DFT results

Q: What does PBEsol give for Ga₂C (space group P6₃/mmc)?
A: The average volume per atom is 13.6 Å^3/atom.

Q: What does r²SCAN give for Ca₈N₂Bi₂TeSe (space group Amm2) (remark: without LO-TO splitting)?
A: The ω_max(Γ) is 461 cm⁻¹.

Q: What does SevenNet-l3i5 (machine-learned potential) give for CdSn₄S₅ (space group I4)?
A: The B_0 is 37 GPa.

Task: estimate the PBEsol+SOC result for CaMnSiCO₆ (space group R3).
Answer: largest on-site spin moment 4.498 Bohr magnetons and maximum absolute site-resolved orbital moment m_orb 0.000 Bohr magnetons

Task: estimate the rSCAN result for 2H-Si₀.₅Ge₀.₅.
Answer: average volume per atom 21.4 Å^3/atom

Task: estimate the HSE06 result for BaAg₂GaSn (space group Imm2).
Answer: average DOS within approximately ±0.2 eV of the Fermi level 0.340 states/eV per atom

Q: What does PBEsol+D3(BJ) give for gamma-N (remark: without LO-TO splitting)?
A: The ω_max(Γ) is 2439 cm⁻¹.
In experiments on N2 (Pa-3), the highest zone-centre phonon is 2328 cm⁻¹ (Raman).

Task: estimate the GFN1-xTB (tight binding) result for B₄P₃N (space group Imm2) (+3% biaxial strain in the (010) plane).
Answer: calculated bandgap 0.67 eV

Q: What does r²SCAN give for ZnIn4P4S (space group R3m)?
A: The electron effective mass is 0.10 m0.

Task: estimate the LDA result for CsRbHg2Bi2 (space group P4mm) (remark: without LO-TO splitting).
Answer: ω_max(Γ) 107 cm⁻¹

Q: What does PET-MAD-S 1.6 (machine-learned potential) give for Al2B3P4As (space group R3m)?
A: The single-crystal elastic constant C44 is 69.14 GPa, the Poisson's ratio (Hill) is 0.201, the hardness (Vickers, empirical estimate) is 12.26 GPa, the v_L (polycrystal) is 8.397 km/s, the polycrystalline transverse sound velocity is 5.137 km/s and the Debye temperature from elastic constants is 678.8 K.

Task: estimate the r2SCAN+SOC result for SrAu (space group R-3m).
Answer: formation energy per atom -0.65 eV/atom

Q: What does HSE06 give for SrZn3Al (space group I4mm) (remark: without LO-TO splitting)?
A: The ω_max(Γ) is 255 cm⁻¹.

Task: estimate the HSE06 result for NbTi₂Mo₃ (space group Amm2).
Answer: formation energy per atom 0.00 eV/atom

Task: estimate the HSE06+D3(BJ) result for B1 ZnO.
Answer: average volume per atom 9.5 Å^3/atom
Experiment gives ZnO (P63mc) a volume of 11.90 Å³/atom (298 K, diffraction).

Q: What does MACE-MPA-0 (machine-learned potential) give for Nb₃B₄ (space group Immm) (-2.4% biaxial strain in the (100) plane)?
A: The strain energy is 24.91 meV/atom and the avg. in-plane stress (+ = tension) is -16.42 GPa.